{"formula": "Fe₂PtNi", "sg": "Pmmm", "case": "(1 1 0)-oriented surface, 4.2 Å slab", "xc": "PBEsol", "WF [eV]": 5.0}
{"formula": "HfZrNbN3", "sg": "P21/m", "case": "(100) surface, 5.6 Å film", "xc": "PBE", "D(E) averaged from about 0.2 eV below to about 0.2 eV above EF [states/eV per atom]": 0.558}
{"formula": "Hf₂TiC₃", "sg": "I4/mmm", "xc": "rev-vdW-DF2", "D(E) averaged from about 0.4 eV below to about 0.4 eV above EF [states/eV per atom]": 0.149}
{"formula": "MnFeSSe", "sg": "Pmm2", "xc": "HSEsol", "calculated electronic band gap [eV]": 0.0}
{"formula": "PtSTe", "sg": "P3m1", "case": "free-standing 2D crystal, 4-layer slab", "xc": "PBE+D3(BJ)", "cleavage energy Ecl [J m⁻²]": 1.1}
{"formula": "Si₄GeC₃", "sg": "P4̄3m", "case": "neutral missing C atom, 32-site supercell, all Δμ = 0 relative to the elemental phases", "xc": "PET-MAD-S 1.6 (machine-learned potential)", "E_form [eV]": -0.1}
{"formula": "CoAl", "case": "(110) film, about 8 Å thick, with Ti for the outermost Al", "xc": "PBE", "average nearest-neighbor distance ⟨dNN⟩ [angstrom]": 2.450, "vertical distance between the top and bottom atoms [angstrom]": 6.356, "minimum distance d_min from a substitution site to any atom in the rest of the slab [angstrom]": 2.479}
{"formula": "CuO", "sg": "P4₂/mmc", "case": "(1 0 1)-oriented surface, 10.1 Å slab", "xc": "PBEsol", "surface formation energy [J m⁻²]": 0.7}
{"formula": "KMgAs", "sg": "P63mc", "case": "Sb substituting for Mg, 1 in 8", "xc": "AM05", "remark": "doubtful: the moment doesn't fit the electron count, so bands are partly filled on this k-mesh", "net magnetic moment of the simulation cell (spin only) [μ_B]": 0.666, "maximum local spin moment [μ_B]": 0.231}
{"formula": "ordered GaAs₀.₇₅P₀.₂₅", "sg": "P4̄3m", "case": "neutral interstitial Cu atom, 32 atoms/cell", "xc": "PBE", "maximum change in position of a host atom [angstrom]": 0.065}
{"formula": "Sn₃CdZnSe₅", "sg": "Cm", "xc": "PBE", "D_calc [g cm⁻³]": 5.901, "average nearest-neighbor distance ⟨dNN⟩ [angstrom]": 2.745, "lattice constant a [angstrom]": 13.73, "b-axis length [angstrom]": 4.081, "c lattice constant [angstrom]": 10.38, "conventional-cell β [degrees]": 116.0}
{"formula": "ordered Ba₀.₅Sr₀.₅TiO₃", "sg": "Amm2", "case": "N-on-O substitution (site 3 of 3), x_N = 8.33%", "xc": "PBEsol", "net magnetic moment of the simulation cell (spin only) [μ_B]": 1, "maximum local spin moment [μ_B]": 0.438}
{"formula": "Cs₂PdHgI₆", "sg": "I4/mmm", "xc": "HSE06", "calculated electronic band gap [eV]": 1.7}
{"formula": "Be₂BiI", "sg": "P3m1", "case": "(112̄0)-oriented surface, 4.1 Å slab", "xc": "r2SCAN", "remark": "doubtful: the cells may differ in a second way, such as a distortion that only some of them made, so their differences needn't come from the stated change", "calculated electronic band gap [eV]": 2.5}
{"formula": "spinel CdCr2Se4", "sg": "Fd-3m", "case": "Ti substituting for Cr, 12.5% Ti", "xc": "PBEsol", "remark": "doubtful: the moment doesn't fit the electron count, so bands are partly filled on this k-mesh", "calculated gap between the highest occupied and lowest unoccupied levels [eV]": 0.000}
{"formula": "zinc-blende ScN", "case": "neutral interstitial Li atom, in the nitrogen-rich limit, using a cell of 32 atoms", "xc": "r2SCAN", "E_form [eV]": 0.5}
{"formula": "Nb6BiSb", "sg": "Pm-3", "xc": "PBEsol", "longitudinal wave speed cL in a polycrystal [km/s]": 5.345, "transverse acoustic velocity vT in polycrystalline form [km/s]": 2.824, "Debye temperature (elastic) [K]": 356.5}
{"formula": "ordered Ge₀.₅Sn₀.₅O₂", "sg": "Cmmm", "case": "Sb-on-Ge substitution, substituted fraction x = 1/4", "xc": "r2SCAN", "remark": "doubtful", "ΔE_sub [eV]": 1.8}
{"formula": "stannite Cu2MnSnS4", "sg": "I-42m", "observed": "ordered moment = 4.28 μB (single crystal, for Mn, 2 K, single-crystal neutron diffraction)", "xc": "PBE", "D(E) averaged from about 0.4 eV below to about 0.4 eV above EF [states/eV per atom]": 0.175, "spin polarisation of the electronic states near the Fermi level [%]": 14.50, "maximum local spin moment [μ_B]": 3.910}
{"formula": "diamond cubic Si", "sg": "Fd-3m", "case": "(001) surface, 9.5 Å film, hydrogen-capped", "xc": "HSE06@PBE", "electron affinity χ [eV]": 3.5}
{"formula": "Cd2SSe", "sg": "P3m1", "case": "(11-20) surface, 8.4 Å film", "xc": "PBEsol", "calculated electronic band gap [eV]": 1.7}
{"formula": "Si₂N₂O", "sg": "Cmc2₁", "case": "neutral missing Si atom, 30 atoms/cell", "xc": "LAK", "net magnetic moment of the simulation cell (spin only) [μ_B]": 4, "maximum local spin moment [μ_B]": 0.649}
{"formula": "ordered Sn₀.₅Ge₀.₅ScInSe₄", "sg": "C222", "xc": "r2SCAN", "D(E) averaged from about 0.4 eV below to about 0.4 eV above EF [states/eV per atom]": 0.184}
{"formula": "MnFe₂Co₂", "sg": "Imm2", "xc": "LDA", "remark": "doubtful", "net magnetic moment μ [μ_B/atom]": 0.4}